First-principles data

compound; space group; case; method; result; experiment
FeTa₂Si₂; P4/mbm; -; PBEsol+DMFT; theoretical band gap 0.0 eV; -
Al₂Pd₂AgNi; P3m1; -; HSE06 hybrid DFT; density of states within about 0.2 eV of the Fermi level 0.320 states/eV per atom; -
C₆H₈Tl₂O₄; P-1; -; r²SCAN+D3(BJ); bulk modulus 27 GPa; -
AlRu₄Nb₂Ti; R-3m; -1% biaxial strain in the (0001) plane; r2SCAN meta-GGA; "density of states within about 0.2 eV of the Fermi level 0.327 states/eV per atom; energy relative to the unstrained cell 3.770 meV/atom; mean in-plane stress, positive in tension -4.261 GPa"; -
In3Al5Sb7As; R3m; -; GW (G0W0@r²SCAN); theoretical band gap 0.5 eV; -
La2NTeF; C2/m; on the lattice of La2NSeF; SG4; theoretical smallest direct gap 1.642 eV; -
SnPb₂SrTe₃S; Pm; +2% uniaxial strain along [100], other dimensions held; B3LYP; theoretical band gap 1.6 eV; -
kyanite (Al2SiO5); P-1; +3% uniaxial strain along [010]; PET-OMat-S (machine-learned potential); volume 10 Å³ per atom; unstrained Al2SiO5 (P-1): volume 9.17 Å³/atom (298 K, diffraction)